BaSiP2O8 in C2/m was studied in HSE06+BSE, where its lowest direct exciton binding energy equals 0.908 eV and its n at 589 nm including e–h interaction equals 1.680. gray As (+1% uniaxial strain along [1-100]) was studied in rVV10, where its strain-induced change in total energy equals 0.604 meV per atom and its tension-positive uniaxial stress equals 0.836 GPa. Within DFT (r2SCAN), SnNi2PtSc4 in R-3m (on the lattice of Sc4PtNi2Ga) is found to have a second-order elastic constant C33 of 215.1 GPa, a second-order elastic constant C44 of 36.10 GPa, a Poisson's ratio from the Hill-averaged bulk and shear moduli of 0.373, a longitudinal sound speed in the polycrystalline material of 5.053 km/s, a speed of sound (shear waves, polycrystal) of 2.274 km/s and a Debye temperature derived from elastic moduli of 297.1 K. Co7Fe in Pmmm was studied in DFT (r2SCAN), where its unit-cell parameter a equals 2.486 Å, its b-axis length equals 4.972 Å, its unit-cell edge length c equals 7.077 Å, its crystal density equals 8.891 g/cm^3 and its average nearest-neighbor distance equals 2.469 Å. Within hybrid DFT (HSE06), Hg3CdBe3S7 in R3m (-0.5% uniaxial strain along [0001]) is found to have a calculated E_gap of 1.26 eV. Within SevenNet-l3i5 (machine-learned potential), CuBaPSe4 in I-4 is found to have a mean atomic volume of 30.6 Å^3/atom. GaCa2AgS4 in Pmn2_1 was studied in DFT (r2SCAN), where its crystal density equals 3.095 g/cm^3, its average nearest-neighbor distance equals 2.422 Å, its unit-cell parameter a equals 8.446 Å, its b-axis length equals 7.285 Å, its unit-cell edge length c equals 6.732 Å and its average Ca-site bond length (4 nearest neighbors) equals 2.718 Å. InN in P42/mnm was studied in DFT-PBEsol, where its mean atomic volume equals 16.2 Å^3/atom. Experimentally, InN (P63mc) has a volume of 15.39 Å³/atom (diffraction). Within DFT (r2SCAN), Au3V in P6_3/mmc (remark: not the ground state) is found to have a net spin moment of 0.77 μB/atom. CuAg4Ba2Ge3 in P-4m2 (+1% biaxial strain in the (001) plane) was studied in DFT-PBEsol, where its strain-induced change in total energy equals 1.199 meV per atom and its mean in-plane normal stress in the tension-positive convention equals 0.891 GPa. Within hybrid DFT (HSE06), SiGe3N4O2 in P1 (+1.5% biaxial strain in the (001) plane) is found to have a calculated min. direct gap of 4.829 eV and a mean in-plane normal stress in the tension-positive convention of 3.666 GPa. Within DFT-PBEsol, Pt5Co3 in Pmm2 (on the lattice of Co3Ni5) is found to have a net spin moment of 0.70 μB/atom. Within SevenNet-0 (machine-learned potential), Al3NiCuIrY3 in P-62m is found to have a ΔHf of -0.68 eV per atom. InCo2Zr in Fm-3m was studied in RPA@PBEsol (remark: doubtful: it includes the strain energy of another functional's geometry), where its ΔHf equals -0.28 eV per atom. ZnKP in P-6m2 (on the lattice of RbZnP) was studied in optB88-vdW, where its G_Hill equals 25.06 GPa, its Young's modulus E in the Hill approximation equals 61.06 GPa, its second-order elastic constant C11 equals 104.6 GPa, its second-order elastic constant C12 equals 30.44 GPa and its second-order elastic constant C13 equals 7.05 GPa. Within DFT (r2SCAN), Ta2TiSi2C5 in P3m1 is found to have a mean atomic volume of 12.4 Å^3/atom.